Formula	Space group	System	Theory	Remark	Result	expt.
Li2BiSbF12	P-1	-	PBE	doubtful	unit cell dimension a 5.362 Å; c lattice constant 9.306 Å	-
GeSiN$_2$O	Cm, #8	uniaxially strained by +3% along [010]	PBE	-	unit cell dimension a 5.615 Å; cell parameter along the b axis 9.442 Å; c lattice constant 5.014 Å; crystal density 3.617 g/cc; average nearest-neighbor distance 1.730 Å; shortest center-to-vertex distance in the O coordination polyhedron 1.662 Å	-
MgW	Cmmm	-1.5% biaxial strain in the (001) plane	PET-OMAD-S (machine-learned potential)	-	volume 16 Å3/atom	unstrained MgW (P2/c): volume 32.58 Å³/atom (diffraction)
TiV$_2$NbO$_8$	Cmm2, #35	-	PBEsol	-	volume 10 Å3/atom	-
Na2HgO2	I4/mmm	+2.4% biaxial strain in the (001) plane, other dimensions held	PBE	-	static dielectric constant κ 8	-
Pd$_3$Cd$_3$Al$_2$	Pmm2, #25	-	r2SCAN	doubtful: it includes the strain energy of another functional's geometry	formation enthalpy -0.3 eV/atom	-
WTe$_2$ (tungsten ditelluride)	-	isolated sheet	HSE06	-	CBM depth below vacuum 3.3 eV	-
ordered Ge$_{0.9}$Si$_{0.1}$	R3m, #160	-	PBE	-	theoretical E$_{gap}$ 0.0 eV	-
ordered PbSe$_{0.25}$Te$_{0.75}$	R$\bar{3}$m, #166	-	LAK	doubtful: it includes the strain energy of another functional's geometry	formation enthalpy -0.5 eV/atom	-
ordered Ga$_{0.8}$Al$_{0.2}$As$_{0.2}$P$_{0.2}$Sb$_{0.6}$	Cm, #8	+3% axial strain along [001] at fixed cross-section	PBE	-	average nearest-neighbor distance 2.554 Å; shortest center-to-vertex distance in the As coordination polyhedron 2.536 Å; d$_{max}$ from As to its first coordination shell 2.578 Å	-
NbWS$_3$Te	P3m1, #156	under biaxial strain of +3% in the (0001) plane, other dimensions fixed	PBE+D3(BJ)	-	density of states within about 0.2 eV of the Fermi energy 0.763 states/eV per atom; strain energy E$_s$ 7.116 meV atom⁻¹; average in-plane stress (tensile positive) 2.559 GPa	-
ordered Bi$_2$S$_{1.5}$Te$_{1.5}$	-	isolated sheet	PBE+D3(BJ)	-	VBM depth below vacuum 5.4 eV	-